HfF2I2 [Cmmm] (at 1.5 GPa) was studied in PBE+D3(BJ) (remark: without LO-TO splitting), where its maximum zone-center phonon frequency (no LO-TO splitting) equals 467 cm⁻¹. LiGaO2 [P4/mmm] was studied in PBE+D3 (remark: doubtful; without LO-TO splitting), where its maximum zone-center phonon frequency (no LO-TO splitting) equals 697 cm⁻¹. LiInTaP3 [Ama2] was studied in PET-MAD-S 1.6 (machine-learned potential) (remark: doubtful: it relaxed to a cell whose proportions differ from the given one's by over 8%; without LO-TO splitting), where its maximum zone-center phonon frequency (no LO-TO splitting) equals 393 cm⁻¹. PbRu2HfO6 [P4/mmm] was studied in MACE-MPA-0 (machine-learned potential) (remark: without LO-TO splitting), where its maximum zone-center phonon frequency (no LO-TO splitting) equals 767 cm⁻¹. Cd4HgS5 [Imm2] (+2% biaxial strain in the (001) plane) was studied in PBEsol (remark: without LO-TO splitting), where its maximum zone-center phonon frequency (no LO-TO splitting) equals 287 cm⁻¹. Within r²SCAN, NiAs-type NbS [P63/mmc] (+3% biaxial strain in the (0001) plane, other dimensions held) (remark: without LO-TO splitting) is found to have a maximum zone-center phonon frequency (no LO-TO splitting) of 342 cm⁻¹. Within PBEsol, wurtzite InN [P63mc] (+2.4% biaxial strain in the (0001) plane, other dimensions held) (remark: without LO-TO splitting) is found to have a maximum zone-center phonon frequency (no LO-TO splitting) of 517 cm⁻¹. Experimentally, InN (F-43m) has a highest zone-centre phonon of 457 cm⁻¹ (film, Raman scattering). Tl2BrI [P4/mmm] was studied in PBEsol (remark: without LO-TO splitting), where its maximum zone-center phonon frequency (no LO-TO splitting) equals 67 cm⁻¹. Within PET-OMAD-S (machine-learned potential), CdHgTe2 [P3m1] (-0.5% uniaxial strain along [11-20]) (remark: without LO-TO splitting) is found to have a maximum zone-center phonon frequency (no LO-TO splitting) of 143 cm⁻¹. SiO2 [P213] was studied in PBEsol (remark: without LO-TO splitting), where its maximum zone-center phonon frequency (no LO-TO splitting) equals 1220 cm⁻¹. In experiments on SiO2 (rutile (stishovite), P42/mnm), the highest zone-centre phonon is 967 cm⁻¹ (Raman scattering). zinc-blende GaSb [F-43m] (+2% biaxial strain in the (001) plane, other dimensions held) was studied in PBE (remark: without LO-TO splitting), where its maximum zone-center phonon frequency (no LO-TO splitting) equals 201 cm⁻¹. When GaSb (F-43m) is measured, the highest zone-centre phonon is 226 cm⁻¹ (by Raman scattering, on a bulk sample). Sr2MnSnO6 [I4/m] was studied in SevenNet-0 (machine-learned potential) (remark: without LO-TO splitting), where its maximum zone-center phonon frequency (no LO-TO splitting) equals 637 cm⁻¹. TiSi [Cmmm] (+3% biaxial strain in the (001) plane) was studied in PBEsol (remark: without LO-TO splitting), where its maximum zone-center phonon frequency (no LO-TO splitting) equals 363 cm⁻¹. TlAlCO [P63mc] was studied in r²SCAN (remark: without LO-TO splitting), where its maximum zone-center phonon frequency (no LO-TO splitting) equals 755 cm⁻¹. SrC2-II was studied in RPBE (remark: without LO-TO splitting), where its maximum zone-center phonon frequency (no LO-TO splitting) equals 1855 cm⁻¹. Measurements on SrC2 (I4/mmm) find a highest zone-centre phonon of 1850 cm⁻¹ (powder). Within WC, LiAg2Sb [Fm-3m] (remark: without LO-TO splitting) is found to have a maximum zone-center phonon frequency (no LO-TO splitting) of 254 cm⁻¹.